DFT results

MgAgCl3 (R-3) by r²SCAN => static dielectric constant κ 8.1
D019 Mn3Ge, -2.25% axial strain along [0001] at fixed cross-section by HSE => density of states within about 0.2 eV of the Fermi energy 0.485 states/eV per atom, spin polarisation in the vicinity of the Fermi level -55.35 %, maximum site-projected spin moment 4.230 μB, strain energy per atom 2.976 meV atom⁻¹, uniaxial tensile stress (negative in compression) -2.534 GPa [lab value: unstrained Mn3Ge (hexagonal, P63/mmc): ordered moment 2 μB (for Mn, neutron diffraction)]
MgCdZn3Te5 (R3m) by GGA-PBEsol => lowest zone-center optical phonon frequency (negative if imaginary) 22.20 cm^-1
1T-PtTe2 by HSEsol => average volume per atom 24.2 Å3/atom [lab value: volume 24.43 Å³/atom (diffraction)]
NaCaLaF6 (P3), -3% biaxial strain in the (0001) plane, other dimensions held by r²SCAN => strain energy per atom 13.80 meV atom⁻¹, mean in-plane stress (negative in compression) -5.945 GPa
PtPdPb4 (P4/mmm) by SOGGA (remark: without LO-TO splitting) => ω_max(Γ) 127 cm^-1
La2TaNb3Ru6 (I4mm) by PET-OMat-S (machine-learned potential) => ΘD (elastic) 286.5 K
Ag2HgGeSe4 (I-4) by r²SCAN => density 6.270 g/cm³, ⟨dNN⟩ 2.490 Å, a-axis lattice constant 6.061 Å, unit cell dimension c 11.60 Å, mean Se-site bond distance (CN = 4) 2.593 Å
Mg2Pd3Sb (P-3m1) by OFR2 => average volume per atom 16.3 Å3/atom
Zr2Ru (P-3m1) by r2SCAN-L => density of states within about 0.2 eV of the Fermi energy 1.207 states/eV per atom
Ti3Pd5 (P4/mmm) by GGA-PBEsol (remark: without LO-TO splitting) => ω_max(Γ) 267 cm^-1
CaScLi2Ga2 (P-3m1), +4.5% (0001) biaxial strain by HSE => average volume per atom 22.6 Å3/atom
NbPt2 (Immm) by HSE => heat of formation -0.86 eV per atom
B2 PdCu (Pm-3m) by HSE => theoretical VBM–CBM gap 0.00 eV [lab value: band gap 0 eV (metallic, no gap)]
alpha-PbO2-type TiO2, under +3.6% shear between [001] and [100] by GGA-PBEsol => lowest zone-center optical phonon frequency (negative if imaginary) 143.7 cm^-1, relative permittivity εr (electronic contribution, averaged over directions) 7.453, mean long-wavelength refractive index 2.730 [lab value: unstrained TiO2 (phase not stated): refractive index 2.71; unstrained TiO2 (rutile, P42/mnm): electronic permittivity 7 (single crystal, direction not clearly stated)]
zinc-blende BeS (F-43m), -1% uniaxial strain along [110] by HSE12s => theoretical min. direct gap 6.845 eV